DFT results

Q: What does DFT-r2SCAN give for NaYSSe (#160) (sheared by +4.5% between the [0001] and [1-100] axes)?
A: The median of the optical transition energies is 6.250 eV, the strain energy is 4.111 meV per atom and the shear stress σs is 1.258 GPa.

Task: estimate the DFT-r2SCAN result for Mg2Be3S4Se (Imm2).
Answer: ΔHf -1.26 eV/atom

Q: What does DFT-r2SCAN give for KBaHgBi (#216)?
A: The ΔHf is -0.76 eV/atom.

Task: estimate the DFT-PBEsol result for InGa6As7 (R3) (on the lattice of InGa6P7).
Answer: hole effective mass (harmonic mean over directions) 0.132 m_0

Q: What does DFT-HSE06 give for Mg3LaHf2 (#123) (remark: doubtful: it relaxed to a cell whose proportions differ from the given one's by over 8%)?
A: The lowest zone-center optical phonon frequency (negative if imaginary) is 55.85 1/cm.

Q: What does DFT-HSE06 give for Pb3F4Br2 (#164)?
A: The elastic stiffness coefficient c33 is 10.22 GPa and the elastic stiffness coefficient c44 is 2.45 GPa.

Q: What does EAM (force field) give for C15 ZrFe2 (#227) ((001) plane strained biaxially by -1.5%, remaining dimensions unchanged)?
A: The strain energy is 9.232 meV per atom and the mean in-plane normal stress in the tension-positive convention is -7.333 GPa.

Task: estimate the DFT-PBEsol result for DySnO (#129) (remark: not the ground state).
Answer: ΔHf -2.20 eV/atom

Task: estimate the DFT-r2SCAN result for Cs2HAuI6 (#139) (remark: doubtful).
Answer: hole effective mass (harmonic mean over directions) 1.153 m_0

Q: What does AK13 give for Sc6WO12 (#148) (pressurized to 3 GPa) (remark: doubtful)?
A: The electron band mass is 5.92 m_0.

Task: estimate the MACE-MPA-0 (machine-learned potential) result for Ta2Mn3Al (#123) ((110) plane strained biaxially by -3.6%, remaining dimensions unchanged).
Answer: strain energy 60.04 meV per atom and mean in-plane normal stress in the tension-positive convention -21.75 GPa

Q: What does DFT-PBEsol give for ScWO4 (I41/a)?
A: The atomic volume is 10.7 Å^3/atom.

As measured, Sr2FeTaO6 (P21/c) has a volume of 12.57 Å³/atom (diffraction).
Q: What does vdW-DF-cx give for Sr2FeTaO6 (#123)?
A: The atomic volume is 12.4 Å^3/atom.

Q: What does GAM give for TiAlBr6 (#148)?
A: The DOS within ~0.2 eV of EF is 0.628 states/eV per atom, the spin polarisation of the electronic states near the Fermi level is 100 % and the maximum local spin moment is 0.990 μB.

Q: What does PET-OMAD-S (machine-learned potential) give for YTiZrIr2 (#119)?
A: The ΔHf is -0.70 eV/atom.

Q: What does DFT (LDA) give for Ge2Te (#63)?
A: The atomic volume is 26.3 Å^3/atom.